Within r2SCAN meta-GGA, monoclinic Ag₂CuSn (Pm, No. 6) (-1.2% biaxial strain in the (001) plane) is found to have a volume of 17 Å^3/atom.
cubic double perovskite Ba₂YNbO₆ (-0.75% biaxial strain in the (001) plane) was studied in PET-MAD-S 1.6 (machine-learned potential), where its volume equals 15 Å^3/atom. In experiments on unstrained Ba2YNbO6 (Fm-3m), the volume is 14.99 Å³/atom (diffraction).
hexagonal Ga₂TeSe (P6̄m2, No. 187) (+1% uniaxial strain along [11-20]) was studied in PET-OMAD-S+D3(BJ) (machine-learned potential), where its volume equals 26 Å^3/atom.
Within GGA-PBE, trigonal MgSnN₂ (P3m1, No. 156) (-2% biaxial strain in the (0001) plane) is found to have a volume of 14 Å^3/atom.
Within DFT-LDA, rhombohedral AgAuTcCl₆ (R3, No. 146) is found to have a volume of 21 Å^3/atom.
NbRh (P4/mmm) was studied in r2SCAN meta-GGA, where its volume equals 16 Å^3/atom. Experimentally, NbRh (P4/mmm) has a volume of 15.38 Å³/atom (diffraction).
Within GGA-PBEsol, VMoN2 (P-6m2) is found to have a volume of 9 Å^3/atom.
Within GGA-PBEsol, tetragonal LaTaO₄ (P4̄m2, No. 115) is found to have a volume of 12 Å^3/atom. When LaTaO4 (Cmc21) is measured, the volume is 13.72 Å³/atom (diffraction).
rhombohedral PbSnSSe (R3m, No. 160) was studied in SevenNet-l3i5 (machine-learned potential), where its volume equals 27 Å^3/atom.
rhombohedral NaLiTa₂O₆ (R3, No. 146) was studied in GGA-PBE, where its volume equals 12 Å^3/atom.
trigonal Zn₄S₃Se (P3m1, No. 156) (+1.5% biaxial strain in the (0001) plane) was studied in Stillinger-Weber (force field), where its volume equals 21 Å^3/atom.
trigonal SnGe₉Si₆ (P3m1, No. 156) (+0.5% uniaxial strain along [0001]) was studied in GFN1-xTB (tight binding), where its volume equals 24 Å^3/atom.